Simulation summary

At the GFN1-xTB (tight binding) level, Pb5Se4Te (space group R-3m) (biaxially strained by -1% in the (0001) plane) (remark: without LO-TO splitting) shows a highest zone-center phonon frequency of 193 cm⁻¹.
At the WC level, RbNaCdF6 (space group P312) shows a volume of 19 Å³ per atom.
At the r2SCAN+D3(BJ) level, CrIrTe (space group Cmcm) shows a lowest optical phonon at the zone centre (negative if imaginary) of 78.74 cm⁻¹.
At the GGA-PBEsol level, Bi2O2Se (space group I4/mmm) (+0.5% uniaxial strain along [001]) shows an energy relative to the unstrained cell of 0.105 meV/atom and a uniaxial stress, positive in tension of 0.532 GPa.
According to HSE, LaNiAl3 (space group I-4m2) (on the lattice of LaNiGa3) has a lowest optical phonon at the zone centre (negative if imaginary) of 48.52 cm⁻¹.
According to SCAN+rVV10, SnPbSi (space group P-3m1) has a volume of 31 Å³ per atom.
At the GAM level, H4SnNCl3 (space group R3) (remark: without LO-TO splitting) shows a highest zone-center phonon frequency of 3499 cm⁻¹.
According to BEEF-vdW, In3GaAs4 (space group P-4m2) (biaxially strained by -0.75% in the (110) plane) has an energy relative to the unstrained cell of 0.666 meV/atom and a mean in-plane stress, positive in tension of -0.515 GPa.
According to SCAN, Cs2Y2S3Te (space group P3m1) (biaxially strained by -3% in the (0001) plane) has an energy relative to the unstrained cell of 16.79 meV/atom and a mean in-plane stress, positive in tension of -2.824 GPa.
At the r²SCAN level, Ag2HgSiTe2Se2 (space group Pc) shows a shear modulus (Hill average) of 10.47 GPa, a Young's modulus (Hill average) of 28.88 GPa, a highest zone-centre vibration of the computed cell of 413.5 cm⁻¹, an energy of mixing from Ag2HgSiTe4 and Ag2HgSiSe4 in the Pmn21 structure of 4.086 meV/atom, a Poisson's ratio (Hill average) of 0.379 and a longitudinal speed of sound in a polycrystal of 2.931 km/s.
According to r2SCAN+SOC, CdHg2Zn2Se5 (space group I-4m2) (biaxially strained by -2% in the (001) plane) has a volume of 26 Å³ per atom.
At the r²SCAN level, BeAl2Te2Se2 (space group P1) shows a mean electronic relative permittivity of 6.395 and a long-wavelength refractive index (mean over directions) of 2.529.
At the PET-MAD-S 1.6 (machine-learned potential) level, SrSF (space group C2/m) shows a lowest optical phonon at the zone centre (negative if imaginary) of 93.18 cm⁻¹.
At the vdW-DF-cx level, BaPt2Ga2 (space group I4/mmm) shows a density of states within about 0.2 eV of the Fermi level of 0.552 states/eV per atom.
According to r²SCAN, zinc-blende BP (space group F-43m) (under uniaxial strain of -1% in the [110] direction) has a density of 3.005 g/cm³, a mean distance to the nearest neighbour of 1.953 Å, a shortest distance from P to its first shell of neighbours of 1.953 Å, a longest distance from P to its first shell of neighbours of 1.962 Å and a mean transverse strain of 0.104 %. When unstrained BP (cubic, F-43m) is measured, the density is 2.97 g/cm³.
According to r2SCAN+D3(BJ)-ATM, KSnS3 (space group P-1) (-3% biaxial strain in the (001) plane) has a volume of 26 Å³ per atom.
According to HISS, Nb3Pb (space group Cmcm) has a density of states within about 0.2 eV of the Fermi level of 0.564 states/eV per atom.
According to r²SCAN, SrO (space group P63/mmc) (on the lattice of BaO) (remark: without LO-TO splitting) has a highest zone-center phonon frequency of 266 cm⁻¹. Measurements on unstrained SrO (Fm-3m) find a highest zone-centre phonon of 224.2 cm⁻¹ (TO mode).
At the PBEsol+D3(BJ) level, LiAl3 (space group Cmmm) (on the lattice of ZnAl3) shows a computed band gap of 0.0 eV.
According to HISS, AuCu4 (space group I4/m) has a lowest optical phonon at the zone centre (negative if imaginary) of 113.6 cm⁻¹.
According to PET-MAD-S 1.6 (machine-learned potential), Ga5P3AsSb (space group R3m) has a shear modulus (Hill average) of 42.22 GPa, a Young's modulus (Hill average) of 104.9 GPa, an elastic constant C11 of 128.8 GPa, an elastic constant C12 of 39.67 GPa, an elastic constant C13 of 32.12 GPa and an elastic constant C33 of 146.1 GPa.
According to HISS+SOC, InAl2GaAs2Sb2 (space group Pm) (biaxially strained by -0.75% in the (010) plane) has a computed smallest direct gap of 0.889 eV, an energy relative to the unstrained cell of 1.318 meV/atom and a mean in-plane stress, positive in tension of -1.052 GPa.
At the PET-OMat-S (machine-learned potential) level, Cs2FeGeTe4 (space group I-42m) shows a volume of 40 Å³ per atom.
According to evGW0@r2SCAN, Mg4Te3S (space group Cm) has a computed smallest direct gap of 3.404 eV.